Calculated properties

Task: estimate the r2SCAN meta-GGA result for Nb2V3Al (R-3m, rhombohedral) ((11-20) in-plane biaxial strain of +2.4%).
Answer: lattice constant a 4.965 Å, lattice constant c 13.45 Å, density 6.507 g/cm³, mean distance to the nearest neighbour 2.606 Å, shortest distance from Nb to its first shell of neighbours 2.863 Å and longest distance from Nb to its first shell of neighbours 3.351 Å

Task: estimate the r2SCAN meta-GGA result for Cu2HgSiSe2Te2 (C2, monoclinic).
Answer: lattice constant a 12.73 Å, lattice constant b 5.963 Å, lattice constant c 5.942 Å, density 6.338 g/cm³, mean distance to the nearest neighbour 2.453 Å and β of the conventional cell 116.7 °

Q: What does r2SCAN meta-GGA give for kesterite-type Cu2ZnSnS4 ((001) in-plane biaxial strain of +2.4%)?
A: The lattice constant a is 5.544 Å, the lattice constant c is 10.50 Å, the density is 4.523 g/cm³, the mean distance to the nearest neighbour is 2.338 Å, the shortest distance from Sn to its first shell of neighbours is 2.449 Å and the longest distance from Sn to its first shell of neighbours is 2.449 Å.
Experimentally, unstrained Cu2ZnSnS4 (I-4) has a = 5.411, c = 10.831 Å (powder, XRD). Experimentally, unstrained Cu2ZnSnS4 (tetragonal, I-4) has a density of 4.61 g/cm³.

Task: estimate the HSE06 hybrid DFT result for chalcopyrite CuInS2 (I-42d).
Answer: lattice constant a 5.551 Å, lattice constant c 11.19 Å, density 4.674 g/cm³ and mean distance to the nearest neighbour 2.378 Å
As measured, CuInS2 (I-42d) has a = 5.528, c = 11.08 Å (chalcopyrite, 298 K) and a density of 4.75 g/cm³ (chalcopyrite).

Q: What does HSE06 hybrid DFT give for Sn2Ge3S2Te3 (Cm, monoclinic)?
A: The lattice constant a is 7.706 Å, the lattice constant b is 4.145 Å, the lattice constant c is 16.94 Å, the density is 5.571 g/cm³, the mean distance to the nearest neighbour is 2.673 Å and the β of the conventional cell is 96.08 °.

Q: What does r2SCAN meta-GGA give for Hf2CuGa (Fm-3m, cubic)?
A: The lattice constant a is 6.517 Å, the density is 11.77 g/cm³ and the mean distance to the nearest neighbour is 2.822 Å.

Q: What does r2SCAN meta-GGA give for La2BiO2 (I4/mmm)?
A: The lattice constant a is 4.078 Å, the lattice constant c is 14.22 Å, the density is 7.287 g/cm³, the mean distance to the nearest neighbour is 2.641 Å and the mean distance from Bi to its 20 nearest neighbours is 3.940 Å.
When La2BiO2 (I4/mmm) is measured, a = 4.084 Å (powder).

Task: estimate the r2SCAN meta-GGA result for NaSbTe2 (R-3m).
Answer: lattice constant a 4.401 Å, lattice constant c 22.71 Å, density 5.231 g/cm³ and mean distance to the nearest neighbour 3.130 Å
In the lab, NaSbTe2 (cubic, Fm-3m) shows a density of 5.24 g/cm³ (X-ray density, metastable, quenched).